Computed values

A15 Mo3Al (space group Pm-3n), uniaxial strain ∥ [111]: +1%; DFT (r2SCAN); N(E) within ~0.2 eV of EF: 0.448 states/eV per atom; total energy per atom referenced to zero strain: 1.281 meV atom⁻¹; stress along the uniaxial loading direction (positive for tension): 2.832 GPa
Nb2C (space group P-3m1), applied [1-100]–[11-20] shear of +2.4%; PBEsol+DMFT; largest persistent d-electron local moment in the paramagnet: 0.019 μ_B; maximum short-time (τ = 0) d-shell moment: 1.682 μ_B; quasi-particle mass in units of the bare band mass: 1.080
YIrAl (space group P-62m), on the lattice of UIrAl; DFT (PBEsol); theoretical band gap Eg: 0.00 eV
L12 TiCo3 (space group Pm-3m); DFT (PBEsol) (remark: doubtful); net magnetization: 0.58 μB/atom
Ba2CdF6 (space group I4/mmm); DFT (r2SCAN); formation energy from the elements: -3.56 eV/atom
fcc Ir; DFT (PBEsol); volume: 14.1 Å³ per atom [experiment: volume = 14.15 Å³/atom (diffraction)]
NaSc2NbO6 (space group R3); MACE-MPA-0 (machine-learned potential) (remark: without LO-TO splitting); highest phonon wavenumber at q = 0 (without LO–TO splitting): 679 cm⁻¹
PdAu5Ag4 (space group Cmmm); HSEsol; theoretical band gap Eg: 0.00 eV
Y6Ag4AlGa (space group C2/m); hybrid DFT (HSE06); volume: 24.0 Å³ per atom
PdFe8Pt3 (space group P2/m); PET-OMat-S (machine-learned potential); volume: 13.3 Å³ per atom
V7Pd9 (space group I4/mmm); DFT (PBEsol); volume: 13.7 Å³ per atom
TiMo2Ni (space group R-3m); r²SCAN-L; N(E) within ~0.2 eV of EF: 1.310 states/eV per atom; mean carrier speed at the Fermi energy: 2.578 10⁵ m/s
Rh2Ga2Ge (space group P-3m1); DFT (PBEsol) (remark: doubtful: the average over energy may be far from the value at the Fermi level itself, and can even change the other way); N(E) within ~0.2 eV of EF: 0.526 states/eV per atom
Cd4MnPd5 (space group P4/mmm), spins alternating (100) planes; hybrid DFT (HSE06) (remark: doubtful); energy relative to the FM-initialized state: -41.15 meV per Mn atom
MgZrN2 (space group I41/amd); DFT (LDA); theoretical band gap Eg: 0.48 eV
HHgOF (space group Pmn21); SevenNet-0 (machine-learned potential); bulk modulus B0: 58 GPa
NbCr5 (space group Cmmm); SevenNet-l3i5 (machine-learned potential) (remark: without LO-TO splitting); highest phonon wavenumber at q = 0 (without LO–TO splitting): 283 cm⁻¹
SnGeSi4N8 (space group Pm), uniaxial strain ∥ [100]: +0.5%; HSE06@PBE; theoretical minimum direct band gap: 4.343 eV
Ba9Ge4O (space group I4/m); hybrid DFT (HSE06); volume: 36.4 Å³ per atom
UReB3 (space group P63/mmc), +3.6% biaxial strain parallel to (0001); DFT (r2SCAN); lattice parameter along the a axis: 5.243 angstrom; c: 5.021 angstrom; ρ_calc: 12.69 g/cm3; average nearest-neighbor distance: 2.067 angstrom; shortest center-to-vertex distance in the U coordination polyhedron: 2.668 angstrom; longest U bond length in the first coordination shell: 2.710 angstrom [experiment: unstrained UReB3 (P63/mmc): a = 5.083, c = 5.095 Å (diffraction)]
VSi4C5 (space group R3m); PBEsol+SOC; net magnetization: 0.04 μB/atom
TaNb3Mo3Al (space group R3); hybrid DFT (HSE06); theoretical band gap Eg: 0.00 eV
TiCo2Ga (space group Fm-3m); DFT (r2SCAN); elastic stiffness coefficient c12: 141.5 GPa; elastic stiffness coefficient c44: 127.4 GPa; maximum local spin moment: 0.801 μ_B; Poisson's ratio νH in the Hill approximation: 0.274; polycrystalline longitudinal elastic wave velocity vl: 6.339 km/s; transverse wave speed cT in a polycrystalline solid: 3.539 km/s
V2CrFe (space group Fm-3m), constrained to the V2MoFe lattice; DFT (PBEsol); theoretical band gap Eg: 0.00 eV
SrLaPt2P2 (space group P-3m1); PET-OMat-S (machine-learned potential); volume: 21.9 Å³ per atom
Pt5PbGe (space group P4/mmm); r²SCAN+SOC; N(E) within ~0.2 eV of EF: 0.143 states/eV per atom
Ge3SeTe2 (space group P3m1); PET-OMAD-S (machine-learned potential); lowest ω_opt(Γ) (< 0 if imaginary): 61.95 cm⁻¹
Ti2Rh4Ni2B (space group I4/mmm); DFT (LDA) (remark: doubtful: it includes the strain energy of another functional's geometry); formation energy from the elements: -0.65 eV/atom
Co2Pt3Ni2 (space group I4mm); EAM (force field); lowest ω_opt(Γ) (< 0 if imaginary): 59.77 cm⁻¹
Fe2NiB (space group I-4); r²SCAN+rVV10; N(E) within ~0.4 eV of EF: 0.640 states/eV per atom; near-EF spin polarization: -50.30 %; maximum local spin moment: 2.752 μ_B
ScZr2NbC4 (space group P2/m); DFT (r2SCAN); lattice parameter along the a axis: 5.651 angstrom; lattice parameter b: 3.275 angstrom; c: 5.675 angstrom; ρ_calc: 6.168 g/cm3; average nearest-neighbor distance: 2.288 angstrom
Pd4Ag5 (space group Immm); DFT (LDA); theoretical band gap Eg: 0.00 eV